First-principles data

| crystal | symmetry | method | result | experiment |
|---|---|---|---|---|
| Ti3VO8 | Pm, No. 6 | PBE | lattice constant a 5.944 Å; lattice constant b 3.746 Å; lattice constant c 9.031 Å | - |
| chalcopyrite MgSiP2 | - | PBEsol | lattice constant a 5.735 Å; lattice constant c 10.07 Å; density 2.292 g/cm³; mean distance to the nearest neighbour 2.322 Å; mean distance from P to its 2 nearest neighbours 2.248 Å | a = 5.721 Å, density = 2.29 g/cm³ (chalcopyrite, from lattice constants) |